Computed values

compound; space group; system; method; V/N [Å³/atom]; experiment
GaAlN2; P3m1; 17% unlike-species pairs, P3m1 ordering; PET-OMat-S (machine-learned potential); 11; -
Hf2Ta3C5; R-3m; -; PET-OMat-S (machine-learned potential); 12; -
Zn5S3SeTe; R3m; -; PBE; 23; -
LiGaO2; P3m1; -; r²SCAN; 11; LiGaO2 (Pna21): volume 10.75 Å³/atom (diffraction)